Computed values

Within HSE06, Ag2HgGeSSe3 (No. 8) (-0.5% biaxial strain in the (001) plane) is found to have a theoretical smallest direct gap of 0.788 eV. Within LMBJ, monoclinic dilithium carbonate is found to have a theoretical smallest direct gap of 8.149 eV. In the lab, Li2CO3 (C2/c) shows an optical gap of 7.5 eV (roughly, between 7.1 and 7.6 eV by the onset's assumed shape, at 295 K, by reflection electron energy loss spectroscopy). Within HLE17, ordered AlP0.5Sb0.5 (No. 26) (-1% biaxial strain in the (001) plane) is found to have a theoretical smallest direct gap of 1.596 eV. Within evGW0@r2SCAN, CaMg2Ga2N4 (Cm) (on the lattice of CaMg2Al2N4) is found to have a theoretical smallest direct gap of 3.299 eV. BaAu2SiTe3Se (No. 1) (+0.8% uniaxial strain along [100]) was studied in PBEsol, where its theoretical smallest direct gap equals 0.283 eV. Within HSE06, KB3S5 (No. 1) is found to have a theoretical smallest direct gap of 3.611 eV. Within HSE06, germanium(IV) oxide (GeO2) (No. 62) is found to have a theoretical smallest direct gap of 4.617 eV. Experimentally, GeO2 (rutile, P42/mnm) has a band gap of 4.68 eV (10 K, optical absorption). Within DSH, MgAs2 (No. 98) (+1.8% shear strain between [110] and [001]) is found to have a theoretical smallest direct gap of 1.538 eV.